First-principles data

Compound; Symmetry; System; Method; Atomic volume [Å³ per atom]; measured
PdNi3Ag2Sn2; Pm; (010) biaxial strain, ε = -0.75%; revPBE; 16.0; -
Pb3Ti2SnO9; Pm; under uniaxial strain of -0.8% in the [010] direction; MACE-MPA-0 (machine-learned potential); 14.7; -
KLaTi2O6; Pmm2; -; DFT-PBE; 12.3; -
In5Al2P2As5; R3m; -1% uniaxial strain along [0001]; DFT-PBEsol; 25.7; -
GeSi4C5; Cm; (100) biaxial strain, ε = +1.5%; DFT-PBEsol; 11.0; -
Ga2TeSe; P3m1; at p = 8 GPa; PBE+D3(BJ); 23.1; -
NbSiC2; P3m1; -; DFT-r2SCAN; 12.2; -
rocksalt AgCl; Fm-3m; at p = 1 GPa; DFT-PBE; 21.7; AgCl (Fm-3m) at ambient pressure: volume = 21.33 Å³/atom (diffraction)